DFT results

Task: estimate the HSE06 result for the (11-20) facet of SnCsSb [P6_3mc] (9.0 Å film).
Answer: EA 2.59 eV

Q: What does r2SCAN give for a (101) film of Ti3MoCo2 (about 9 Å thick ({310} on the underlying cubic axes))?
A: The E_vac − EF is 4.16 eV.

Experimentally, Ga2Te5 (I4/m) has a smallest direct gap of 1.36 eV (film, optical absorption corrected for scattering).
Task: estimate the PBEsol result for Sc substituting for Te (3-fold site) in Ga2Te5 [I4/m] (1 in 20) (remark: doubtful: the moment doesn't fit the electron count, so bands are partly filled on this k-mesh).
Answer: calculated largest spacing between adjacent energy levels near the Fermi level 0.227 eV and calculated energy gap between occupied and unoccupied states 0.000 eV

Task: estimate the r2SCAN result for SrAc2S2H4 [I4/mmm].
Answer: atomic volume 19.2 Å³ per atom

Q: What does MS1 give for the (111) facet of L12 Pd3Y [Pm-3m] (4.7 Å film) (remark: doubtful: it includes the strain energy of another functional's geometry)?
A: The γ_surf is 1.40 J/m2.

Task: estimate the r2SCAN result for the (11-20) facet of BaSbAs [P3m1] (12.0 Å film).
Answer: calculated VBM–CBM gap 0.00 eV

Q: What does HSE06 give for the (110) surface of Fr2PdH6 [Fm-3m] (9.6 Å film)?
A: The EA is 1.27 eV.

Q: What does PBEsol give for Ca10N4SeS3 [P1]?
A: The atomic volume is 20.4 Å³ per atom.

As measured, CuSe2 (Pnnm) has a formation enthalpy of -43.1 kJ/mol, or -0.149 eV per atom (at 298 K, by calorimetry).
Task: estimate the r2SCAN result for CuSe2 [P63/mmc].
Answer: ΔHf -0.11 eV/atom

Task: estimate the rev-vdW-DF2 result for SrGe2IBr5 [Cm].
Answer: ΔHf -1.28 eV/atom

Task: estimate the r2SCAN result for the (11-20) facet of Pt2RhRu3 [P3m1] (5.4 Å film).
Answer: mean distance to the closest neighbouring atom 2.539 Å, film thickness measured between the outermost atomic centers 4.050 Å and closest atom–atom distance 2.452 Å

Q: What does SOGGA give for a vanadium-on-Zr substitution in AgPdZr [P4/nmm] (1 in 8)?
A: The ΔE_sub is 1.06 eV.